Computed values

cubic nickel sulfide Ni3S4 (Fd-3m)
functional: PBE+D3
remark: D3 may have made this false
lattice parameter a: 9.371 Å
expt.: a = 9.48 Å

tetragonal scheelite VBiO4 (I41/a)
functional: MS2
V/N: 12.6 A^3/atom
expt.: VBiO4 (Pbcn): volume 13.44 Å³/atom (diffraction)